At the PBE+D3(BJ) level, WMoN₂Br₂ [P6̄m2] (at 20 GPa) shows a lattice constant a of 2.928 Å, a lattice parameter c of 10.26 Å, a mass density of 10.19 g cm⁻³, a nearest-neighbor distance averaged over all atoms of 2.306 Å, a minimum distance from N to its nearest neighbors of 2.051 Å and a longest N bond length in the first coordination shell of 2.324 Å.

According to DFT (PBE), ordered Mg₀.₅Zn₀.₅O [P3m1] (-1% uniaxial strain along [1-100]) has a lattice constant a of 3.278 Å, a lattice parameter c of 5.224 Å, a mass density of 4.127 g cm⁻³, a nearest-neighbor distance averaged over all atoms of 1.992 Å, a minimum distance from Zn to its nearest neighbors of 2.006 Å and a longest Zn bond length in the first coordination shell of 2.008 Å.

At the DFT (PBEsol) level, Y₂InGaO₆ [P6̄m2] shows a lattice constant a of 3.590 Å, a lattice parameter c of 11.81 Å, a mass density of 5.776 g cm⁻³, a nearest-neighbor distance averaged over all atoms of 2.059 Å, a minimum distance from Y to its nearest neighbors of 2.274 Å and a longest Y bond length in the first coordination shell of 2.295 Å.

According to DFT (PBE), hexagonal MoP (-1.5% biaxial strain in the (0001) plane) has a lattice constant a of 3.194 Å, a lattice parameter c of 3.223 Å, a mass density of 7.403 g cm⁻³, a nearest-neighbor distance averaged over all atoms of 2.449 Å, a minimum distance from Mo to its nearest neighbors of 2.449 Å and a longest Mo bond length in the first coordination shell of 2.449 Å. Experiment gives unstrained MoP (WC type, hexagonal, P-6m2) a = 3.23, c = 3.207 Å. Experiment gives unstrained MoP (hexagonal, P-6m2) a density of 7.34 g/cm³ (298 K).

According to DFT (PBEsol), LiInO₂ [I4₁/amd] (at 20 GPa) has a lattice constant a of 4.225 Å, a lattice parameter c of 8.457 Å, a mass density of 6.764 g cm⁻³, a nearest-neighbor distance averaged over all atoms of 2.098 Å, a minimum distance from In to its nearest neighbors of 2.113 Å and a longest In bond length in the first coordination shell of 2.136 Å. Experimentally, LiInO2 (tetragonal, α-LiFeO2 type, I41/amd) at ambient pressure has a = 4.316, c = 9.347 Å (X-ray diffraction).

At the DFT (PBEsol) level, RbNaCO₃ [P3m1] (-1% uniaxial strain along [0001]) shows a lattice constant a of 5.563 Å, a lattice parameter c of 7.029 Å, a mass density of 2.970 g cm⁻³, a nearest-neighbor distance averaged over all atoms of 1.752 Å, a minimum distance from Na to its nearest neighbors of 2.408 Å and a longest Na bond length in the first coordination shell of 3.418 Å.

According to PBE+U, Eu₂In₂O₂S₃ [C2/m] has a lattice constant a of 12.76 Å, a b of 3.910 Å, a lattice parameter c of 9.395 Å and an interaxial angle β in the conventional cell of 124.9 deg.

According to DFT (PBE), PdNi₃ [P4/mmm] (-3.6% uniaxial strain along [110]) has a lattice constant a of 2.585 Å, a lattice parameter c of 14.41 Å, a mass density of 9.755 g cm⁻³, a nearest-neighbor distance averaged over all atoms of 2.497 Å, a minimum distance from Ni to its nearest neighbors of 2.442 Å and a longest Ni bond length in the first coordination shell of 2.688 Å.

At the DFT (r2SCAN) level, SnSi₁₁ [Cm] (at 8 GPa) shows a lattice constant a of 10.58 Å, a b of 3.777 Å, a lattice parameter c of 12.64 Å, a mass density of 2.812 g cm⁻³, a nearest-neighbor distance averaged over all atoms of 2.293 Å and a minimum distance from Sn to its nearest neighbors of 2.463 Å.

At the DFT (PBEsol) level, hercynite (FeAl₂O₄) shows a lattice constant a of 8.128 Å, a mass density of 4.299 g cm⁻³, a nearest-neighbor distance averaged over all atoms of 1.927 Å, a minimum distance from Fe to its nearest neighbors of 1.966 Å and a longest Fe bond length in the first coordination shell of 1.966 Å. In the lab, it shows a = 8.1 Å (spinel, 298 K) and a density of 4.3 g/cm³ (hercynite).

According to DFT (PBE), TiVCSn [P3m1] (at 12 GPa) has a lattice constant a of 3.090 Å, a lattice parameter c of 15.22 Å, a mass density of 6.060 g cm⁻³, a nearest-neighbor distance averaged over all atoms of 2.186 Å and an average first-shell bond length around the Ti site of 2.622 Å.

At the r²SCAN+rVV10 level, GaBN₂ [P6̄2m] shows a lattice constant a of 4.928 Å, a lattice parameter c of 6.407 Å, a mass density of 4.013 g cm⁻³, a nearest-neighbor distance averaged over all atoms of 1.559 Å, a minimum distance from Ga to its nearest neighbors of 1.772 Å and a longest Ga bond length in the first coordination shell of 1.913 Å.

At the DFT (PBEsol) level, cubic CsPbF₃ [Pm3̄m] shows a lattice constant a of 4.804 Å, a mass density of 5.949 g cm⁻³, a nearest-neighbor distance averaged over all atoms of 2.601 Å, a minimum distance from F to its nearest neighbors of 2.402 Å and a longest F bond length in the first coordination shell of 2.402 Å. Measurements on CsPbF3 (Pm-3m) find a = 4.8 Å (diffraction) and a density of 6 g/cm³.

At the DFT (PBEsol) level, Pb₂SnS₂Te [Immm] (-4.5% biaxial strain in the (001) plane) shows a lattice constant a of 4.055 Å, a b of 5.776 Å, a lattice parameter c of 13.26 Å, a mass density of 7.752 g cm⁻³, a nearest-neighbor distance averaged over all atoms of 2.883 Å and a minimum distance from Sn to its nearest neighbors of 2.858 Å.

At the DFT (r2SCAN) level, BaPbSn2O6 [Amm2] (-4.5% biaxial strain in the (100) plane) shows a lattice constant a of 8.487 Å, a b of 5.552 Å, a lattice parameter c of 5.581 Å, a mass density of 8.562 g cm⁻³, a nearest-neighbor distance averaged over all atoms of 2.126 Å and a strain component in the direction normal to (100) of 3.228 %.

At the DFT (r2SCAN) level, VHfTa₂Ge₂ [Amm2] (at 6 GPa) shows a lattice constant a of 4.567 Å, a b of 3.471 Å, a lattice parameter c of 12.37 Å, a mass density of 12.48 g cm⁻³, a nearest-neighbor distance averaged over all atoms of 2.620 Å and an avg. NN distance at the Ge site (12 neighbors) of 2.847 Å.

At the DFT (PBE) level, VWSi4 [C2/m] shows a lattice constant a of 8.459 Å, a b of 3.195 Å, a lattice parameter c of 6.357 Å, a mass density of 7.240 g cm⁻³, a nearest-neighbor distance averaged over all atoms of 2.577 Å and an interaxial angle β in the conventional cell of 112.0 deg.

At the DFT (PBE) level, an isolated sheet of ordered Mo₀.₇₅W₀.₂₅S₂ shows a lattice constant a of 6.370 Å, a nearest-neighbor distance averaged over all atoms of 2.412 Å, a height difference Δz between the highest and lowest atoms of 3.129 Å, a minimum distance from Mo to its nearest neighbors of 2.410 Å and a longest Mo bond length in the first coordination shell of 2.417 Å.

According to DFT (PBEsol), In₂AlGaN₄ [Cm] has a lattice constant a of 12.24 Å, a b of 3.326 Å, a lattice parameter c of 5.807 Å, a mass density of 6.076 g cm⁻³, a nearest-neighbor distance averaged over all atoms of 1.975 Å and an interaxial angle β in the conventional cell of 117.8 deg.

At the DFT (PBE) level, NaLaSn₂O₆ [Fm3̄m] (at 12 GPa) shows a lattice constant a of 7.960 Å, a mass density of 6.523 g cm⁻³ and a nearest-neighbor distance averaged over all atoms of 2.155 Å.

According to DFT (PBE), TiSiC2 [P3m1] has a lattice constant a of 3.200 Å, a lattice parameter c of 10.66 Å, a mass density of 3.513 g cm⁻³, a nearest-neighbor distance averaged over all atoms of 1.947 Å, a minimum distance from C to its nearest neighbors of 1.899 Å and a longest C bond length in the first coordination shell of 2.093 Å.

At the DFT (PBEsol) level, Ta₂O₅ [C2/m] (started as C2/m) shows a lattice constant a of 8.560 Å, a b of 6.725 Å, a lattice parameter c of 5.796 Å, a mass density of 5.847 g cm⁻³, a nearest-neighbor distance averaged over all atoms of 1.878 Å and an interaxial angle β in the conventional cell of 131.2 deg. Experiment gives Ta2O5 (rhombic) a density of 8.2 g/cm³.

According to DFT (PBEsol), Cu₆AlGe [Pmm2] has a lattice constant a of 4.164 Å, a b of 5.170 Å, a lattice parameter c of 4.491 Å, a mass density of 8.260 g cm⁻³, a nearest-neighbor distance averaged over all atoms of 2.557 Å and a minimum distance from Cu to its nearest neighbors of 2.551 Å.

According to DFT (PBEsol), TiMoCo4 [F-43m] has a lattice constant a of 6.550 Å, a mass density of 8.973 g cm⁻³ and a nearest-neighbor distance averaged over all atoms of 2.443 Å.

According to PBE+D3(BJ), ordered WSe₀.₂₅S₁.₇₅ [Cm] (-1.6% biaxial strain in the (100) plane) has a lattice constant a of 25.18 Å, a b of 3.118 Å, a lattice parameter c of 5.399 Å, a mass density of 8.330 g cm⁻³, a nearest-neighbor distance averaged over all atoms of 2.407 Å and a minimum distance from W to its nearest neighbors of 2.392 Å.

According to DFT (r2SCAN), CuGaW₂O₈ [C2/c] (+1% biaxial strain in the (100) plane) has a lattice constant a of 9.136 Å, a b of 11.48 Å, a lattice parameter c of 4.985 Å, a mass density of 7.988 g cm⁻³, a nearest-neighbor distance averaged over all atoms of 1.887 Å and a minimum distance from W to its nearest neighbors of 1.811 Å.

At the DFT (PBEsol) level, TiVGe₂ [Pmmm] shows a lattice constant a of 3.500 Å, a b of 3.749 Å, a lattice parameter c of 4.502 Å, a mass density of 6.862 g cm⁻³, a nearest-neighbor distance averaged over all atoms of 2.564 Å and a minimum distance from Ge to its nearest neighbors of 2.564 Å.

At the DFT (PBEsol) level, HfTi3O8 [Cm] (-2.4% biaxial strain in the (001) plane) shows a lattice constant a of 12.13 Å, a b of 3.707 Å, a lattice parameter c of 6.747 Å, a mass density of 5.136 g cm⁻³, a nearest-neighbor distance averaged over all atoms of 1.857 Å and a minimum distance from Ti to its nearest neighbors of 1.741 Å.

At the DFT (PBEsol) level, CsCl-type RuSi [Pm-3m] shows a lattice constant a of 2.911 Å, a mass density of 8.696 g cm⁻³ and a nearest-neighbor distance averaged over all atoms of 2.521 Å. In the lab, it shows a = 2.9 Å (α, CsCl type) and a density of 8.5 g/cm³ (β, B2).

According to DFT (PBEsol), hcp Y [P6₃/mmc] has a lattice constant a of 3.593 Å, a lattice parameter c of 5.592 Å, a mass density of 4.722 g cm⁻³, a nearest-neighbor distance averaged over all atoms of 3.482 Å, a minimum distance from Y to its nearest neighbors of 3.482 Å and a longest Y bond length in the first coordination shell of 3.593 Å. Experiment gives Y (P63/mmc) a = 3.65, c = 5.73 Å (293 K) and a density of 4.478 g/cm³ (hcp, 298 K).

At the DFT (PBEsol) level, Ba2SrTi3O9 [Cmm2] shows a lattice constant a of 5.585 Å, a b of 16.73 Å, a lattice parameter c of 4.003 Å, a mass density of 5.771 g cm⁻³ and a nearest-neighbor distance averaged over all atoms of 2.083 Å.

According to DFT (PBEsol), Pb₆SSe₃Te₂ [Pm] (-3% uniaxial strain along [001]) has a lattice constant a of 7.657 Å, a b of 4.418 Å, a lattice parameter c of 10.39 Å, a mass density of 8.354 g cm⁻³, a nearest-neighbor distance averaged over all atoms of 3.041 Å and a minimum distance from Se to its nearest neighbors of 3.034 Å.